Simulation summary

Task: estimate the DFT (r2SCAN) result for ScAgAl<sub>2</sub> in No. 62.
Answer: states at the Fermi level 0.13 per eV per atom

Q: What does DFT (r2SCAN) give for La4Ni2Au5 in P2/m?
A: The nearest neighbours (Ni–Ni) is 2.36 Å, the nearest neighbours (Ni–Au) is 2.62 Å, the nearest neighbours (Au–Au) is 2.87 Å and the nearest neighbours (La–Ni) is 2.93 Å.

Task: estimate the DFT (r2SCAN) result for PdSn<sub>3</sub> in No. 64.
Answer: plasma frequency 4.38 eV, rms Fermi velocity 6.84 ×10⁵ m/s, resistivity times mean free path 18.9 ×10⁻¹⁶ Ω m², lowest plasma frequency 4.22 eV, highest plasma frequency 4.48 eV and resistivity times mean free path along best axis 18.1 ×10⁻¹⁶ Ω m²

Q: What does DFT (r2SCAN) give for LaAg5Ga2 in Immm?
A: The states at the Fermi level is 0.39 per eV per atom.

In experiments on HfTe5 (Cmcm), the band gap is 0.03 eV (single crystal, 185 K, ARPES).
Q: What does hybrid DFT (HSE06) give for HfTe5 in Cm?
A: The calculated band gap is 0.54 eV.

Task: estimate the DFT (r2SCAN) result for Pb<sub>2</sub>P<sub>3</sub>O<sub>10</sub> in No. 8.
Answer: field gradient Vzz (Pb) -8.42 ×10²¹ V/m² and field gradient's asymmetry (Pb) 0.71

Q: What does DFT (r2SCAN) give for LaIrGa in No. 189?
A: The volume is 20.9 Å³ per atom.

Q: What does DFT (r2SCAN) give for Na<sub>3</sub>Ba<sub>2</sub>NpO<sub>6</sub> in No. 12?
A: The hole mass (at 2° from c) is 8.5 m_e, the hole mass (at 2° from the normal to the bc plane) is 24 m_e and the hole mass (along b) is 33 m_e.

Task: estimate the r2SCAN+rVV10 result for Rb<sub>2</sub>MnPo<sub>2</sub>S<sub>6</sub> in No. 193.
Answer: quadrupole coupling size (S) 13.9 MHz and highest NQR line (S) 6.95 MHz

Task: estimate the DFT (r2SCAN) result for Ra<sub>3</sub>Sc<sub>2</sub>UO<sub>9</sub> in No. 164.
Answer: electrons per atom (filled shells, O 2p) 5.0 and band centre from the valence band top (filled shells, O 2p) -1.78 eV

Q: What does DFT (r2SCAN) give for CeRh<sub>2</sub>Si in No. 63?
A: The bulk modulus is 135 GPa.

Task: estimate the DFT (r2SCAN) result for Ti<sub>10</sub>AlSb<sub>5</sub> in No. 97.
Answer: states at the Fermi level 0.90 per eV per atom

Task: estimate the DFT (r2SCAN) result for Sr4Bi2O in I4/mmm.
Answer: r2SCAN gap without the coupling 1.25 eV

Q: What does DFT (r2SCAN) give for Nb<sub>4</sub>Mo<sub>3</sub>Mn in No. 123?
A: The states at the Fermi level is 0.61 per eV per atom.

Q: What does DFT (r2SCAN) give for RhUS<sub>3</sub> in No. 62?
A: The sizes of spin moments (with spin-orbit coupling, U) is 1.82 μB.

Task: estimate the r2SCAN+rVV10 result for C<sub>8</sub>H<sub>16</sub>Au<sub>2</sub>N<sub>8</sub>Zn in No. 12.
Answer: gap slope with pressure -314 meV/GPa, calculated gap slope with log volume 4.04 eV, calculated least direct gap slope with log volume 4.04 eV and hydrostatic bulk modulus 12.9 GPa